When ScAl$_{2}$BN$_{4}$ (R3m, no. 160) is calculated with DFT (PBEsol), the theoretical E$_{g}$ (direct) is 3.023 eV.
We ran GW (G0W0@HSE06) on CuPt-type InGaAs$_{2}$ and found that its theoretical E$_{g}$ (direct) is 0.707 eV and its median energy of optical excitations is 4.522 eV. In experiments on Ga0.5In0.5As (alloy, F-43m), the band gap is 0.72 eV (polycrystal, 300 K, direct, n = 5e16 to 2.5e18 cm-3, photoconductivity).
We ran r2SCAN meta-GGA on Pb$_{3}$Sn$_{2}$CdS$_{6}$ (C2/m, no. 12) and found that its theoretical E$_{g}$ (direct) is 0.385 eV.
We ran HSE06+D3(BJ) on C10H10Cl2CdN6O2 (P-1) (at 1 GPa) and found that its theoretical E$_{g}$ (direct) is 3.745 eV.
When NiPt3O8 (P-3m1) (+0.75% biaxial strain in the (0001) plane) is calculated with rev-vdW-DF2, the theoretical E$_{g}$ (direct) is 0.692 eV.
We ran GW (G0W0@r²SCAN) on La6SbPO6 (Cm) and found that its theoretical E$_{g}$ (direct) is 1.930 eV.
We ran HSE06@PBE on Al$_{2}$TaNbO$_{8}$ (Cm, no. 8) and found that its theoretical E$_{g}$ (direct) is 5.946 eV.
We ran HSE06 hybrid DFT on Mg$_{2}$Cd$_{3}$Te$_{5}$ (I$\bar{4}$m2, no. 119) and found that its theoretical E$_{g}$ (direct) is 2.126 eV, its isotropic shear modulus μ (Hill approximation) is 14.21 GPa, its polycrystalline Young's modulus (Hill) is 37.97 GPa, its elastic constant C$_{11}$ is 61.52 GPa, its elastic constant C$_{12}$ is 21.90 GPa and its elastic constant C$_{13}$ is 32.53 GPa. As measured, Cd0.6Mg0.4Te (alloy, F-43m) has a band gap of 2.35 eV (film, 5 K).
When BaSrTi$_{2}$Sn$_{4}$O$_{12}$ (I4mm, no. 107) (ε$_{biax}$ = -2% in the (001) plane) is calculated with HSE06 hybrid DFT, the theoretical E$_{g}$ (direct) is 3.249 eV.
When Cd$_{2}$Zn$_{5}$Te$_{7}$ (R3m, no. 160) (+1% (0001) biaxial strain, out-of-plane dimension fixed) is calculated with HSE06 hybrid DFT, the theoretical E$_{g}$ (direct) is 1.735 eV.
We ran HSE06+D3 on COS (R3m) (-1% biaxial strain in the (10-10) plane) and found that its theoretical E$_{g}$ (direct) is 6.342 eV.
We ran AM05 on tetragonal calcium titanium oxide (I4/mcm, no. 140) (-1.5% axial strain in the [110] direction) and found that its theoretical E$_{g}$ (direct) is 2.306 eV. In the lab, unstrained CaTiO3 (orthorhombic perovskite, Pnma) shows a smallest direct gap of 3.5 eV (Gamma-Gamma, approximate).
When Mg3Cd3Se4Te2 (P3m1) is calculated with r2SCAN meta-GGA, the theoretical E$_{g}$ (direct) is 1.079 eV.
We ran HSE06 hybrid DFT on BaCdTiSe$_{4}$ (P2$_{1}$/m, no. 11) (lattice parameters set to BaSrTiSe$_{4}$ values) (remark: doubtful: a control may not isolate what it is meant to, or may not be quite as described) and found that its theoretical E$_{g}$ (direct) is 2.226 eV.
When carbon dioxide (CO$_{2}$) (Pnma, no. 62) (at a pressure of 1.5 GPa) is calculated with HSE06+D3, the theoretical E$_{g}$ (direct) is 8.589 eV and the orientationally averaged effective hole mass (harmonic average) is 3.408 m_e.
When CsNaLiSb (P2$_{1}$/m, no. 11) is calculated with DD-r²SCANH, the theoretical E$_{g}$ (direct) is 2.112 eV.
We ran DFT (PBEsol) on In$_{4}$SnS$_{4}$ (Pa$\bar{3}$, no. 205) and found that its theoretical E$_{g}$ (direct) is 1.312 eV.
We ran DFT-LDA on In3Sc2N5 (C2/m) (+3% uniaxial strain along [001]) and found that its theoretical E$_{g}$ (direct) is 1.434 eV.
We ran DD-r²SCANH on C$_{18}$H$_{14}$O$_{2}$Se$_{2}$ (P$\bar{1}$, no. 2) (ε$_{biax}$ = -0.75% in the (010) plane) (remark: doubtful: the k-mesh, or the interpolation on it, may be too coarse) and found that its theoretical E$_{g}$ (direct) is 1.579 eV.
We ran PBEsol+D3 on NaInGeS$_{4}$ (I$\bar{4}$, no. 82) and found that its theoretical E$_{g}$ (direct) is 2.533 eV.
When TiSn$_{2}$SSe$_{5}$ (P3m1, no. 156) (lattice parameters set to HfSn$_{2}$SSe$_{5}$ values) is calculated with GW (G0W0@PBE), the theoretical E$_{g}$ (direct) is 1.500 eV.
We ran HSE06 hybrid DFT on Be$_{3}$Hg$_{3}$SeTe$_{5}$ (P3m1, no. 156) and found that its theoretical E$_{g}$ (direct) is 0.403 eV.
We ran r²SCANh on Mg2AlNbO6 (Fm-3m) and found that its theoretical E$_{g}$ (direct) is 3.235 eV.
We ran rVV10 on SiH$_{3}$BrClF (Pnma, no. 62) and found that its theoretical E$_{g}$ (direct) is 1.932 eV.